* ZrZnP (P-62m), +2.4% uniaxial strain along [0001]: DFT (PBE) average volume per atom 16.3 Å3/atom
* Zr5TaC4 (P3m1), under 1.5 GPa pressure: r2SCAN meta-GGA lattice parameter a 3.290 Å, unit-cell edge length c 16.30 Å, D_calc 7.449 g/cm3, average nearest-neighbor distance 2.246 Å, minimum first-shell distance around Zr 2.233 Å, maximum first-shell bond length around zirconium 2.402 Å
* SrMgGe (F-43m), lattice parameters set to CaMgGe values: DFT (PBEsol) electron effective mass 0.41 m_0
* vacancy-ordered double perovskite cesium hexachlorostannate, biaxially strained by -1.2% in the (001) plane: r2SCAN meta-GGA D_calc 3.489 g/cm3, average nearest-neighbor distance 2.723 Å, minimum first-shell distance around Cs 3.667 Å, maximum first-shell bond length around cesium 3.707 Å, εzz (z normal to the (001) plane) 1.129 %
* Mg2V2CrO8 (Cmce): r2SCAN meta-GGA maximum atom-resolved spin moment 3.420 μ_B
* BAlSb2 (R3m), biaxially strained by +1% in the (0001) plane: PBE+D3(BJ) theoretical E_gap 0.00 eV
* Fe3AlB (Pm-3m): DFT (PBEsol) elastic stiffness constant C44 74.67 GPa, maximum atom-resolved spin moment 1.359 μ_B
* AlCl3, sheet: DFT (PBE) ionization energy 7.96 eV
* Hf4Ta2CN5 (P-3m1): PW91 average volume per atom 11.6 Å3/atom
* potassium hexabromoselenate (Fm-3m), under 2 GPa pressure: r2SCAN meta-GGA average volume per atom 29.2 Å3/atom; vs expt.: K2SeBr6 (Fm-3m) at ambient pressure: volume = 30.91 Å³/atom (diffraction)
* ZrNb3N4 (R-3m), at 2 GPa: DFT (PBE) (remark: doubtful) D(E) averaged from about 0.2 eV below to about 0.2 eV above EF 0.457 states/eV per atom
* CoCu (Pm-3m): DFT (PBEsol) average volume per atom 10.9 Å3/atom
* InGaAl3N5 (R3m), biaxially strained by -2% in the (0001) plane: DFT (PBE) lattice parameter a 3.152 Å, unit-cell edge length c 40.11 Å, D_calc 4.842 g/cm3, average nearest-neighbor distance 1.917 Å, minimum first-shell distance around N 1.866 Å, maximum first-shell bond length around nitrogen 2.077 Å
* silica (C2/m): DFT-LDA theoretical Eg^dir 6.040 eV; vs expt.: SiO2 (P42/mnm): optical gap = 8.75 eV (single crystal, 290 K, optical absorption threshold)
* alpha-Ta2C (P-3m1), -1.5% biaxial strain in the (0001) plane: DFT (PBEsol) lattice parameter a 3.051 Å, unit-cell edge length c 4.967 Å, D_calc 15.51 g/cm3, average nearest-neighbor distance 2.166 Å, minimum first-shell distance around Ta 2.166 Å, maximum first-shell bond length around tantalum 2.166 Å; vs expt.: unstrained Ta2C (Mo2C type, pseudohexagonal, P-3m1): a = 3.104, c = 4.941 Å; unstrained Ta2C (P-3m1): density = 15.1 g/cm³ (298 K)
* Ta3SbO10 (Pm), +2.25% uniaxial strain parallel to [010]: DFT (PBE) lattice parameter a 3.873 Å, b-axis length 3.964 Å, unit-cell edge length c 13.15 Å, D_calc 6.784 g/cm3, average nearest-neighbor distance 1.958 Å, minimum first-shell distance around Sb 1.947 Å
* Zn6SSe5 (Cm): DFT (PBEsol) electron effective mass 0.10 m_0
* TiNb5C5 (Cm): DFT (PBE) formation energy -0.75 eV/atom
* RbNaLi2O2 (Pmn2_1), +1.2% uniaxial strain parallel to [001]: DFT (PBEsol) electron effective mass 0.45 m_0
* HfSeTe (P3m1): DFT (PBE) D(E) averaged from about 0.2 eV below to about 0.2 eV above EF 0.204 states/eV per atom, average Fermi velocity 4.106 10⁵ m/s
* MgZnSe2 (P3m1), biaxially strained by +0.8% in the (0001) plane: PBEsol+D3(BJ) theoretical Eg^dir 1.774 eV
* MgZn5O6 (R3), biaxially strained by -1% in the (0001) plane: HSE06@PBE theoretical Eg^dir 2.857 eV
* Mn3HgSeSTe2 (P3m1): DFT (PBEsol) theoretical E_gap 0.00 eV
* boron nitride (P-6m2), biaxially strained by +3% in the (0001) plane: rev-vdW-DF2 lowest zone-center optical phonon frequency (negative if imaginary) 58.79 1/cm
* WCrSiN (Pmm2): LDA (VWN) D(E) averaged from about 0.2 eV below to about 0.2 eV above EF 0.587 states/eV per atom, average Fermi velocity 2.536 10⁵ m/s, maximum atom-resolved spin moment 0.000 μ_B
* orthorhombic lanthanum indate: r2SCAN+D3(BJ) theoretical E_gap 3.28 eV
* Zr3GeO8 (I-42m), -2% uniaxial strain parallel to [110]: DFT (PBE) theoretical Eg^dir 4.228 eV
* 4H-silicon carbide (P6_3mc), biaxially strained by -1.5% in the (0001) plane: DFT-LDA average volume per atom 9.9 Å3/atom; vs expt.: unstrained SiC (R3m): volume = 10.33 Å³/atom (diffraction)
* PdPtTe2 (Pmmm), +1.5% uniaxial strain parallel to [001]: SCAN D(E) averaged from about 0.2 eV below to about 0.2 eV above EF 0.201 states/eV per atom, average Fermi velocity 4.879 10⁵ m/s
* TaVSe5 (I4mm), at 1 GPa: DFT (PBEsol) D(E) averaged from about 0.2 eV below to about 0.2 eV above EF 0.652 states/eV per atom
* PtPdNi2Si4 (Pm): MACE-MPA-0 (machine-learned potential) formation energy -0.56 eV/atom
* MgSiNSb (P3m1), -2% uniaxial strain along [0001]: revPBE (remark: without LO-TO splitting) top zone-centre optical mode 837 1/cm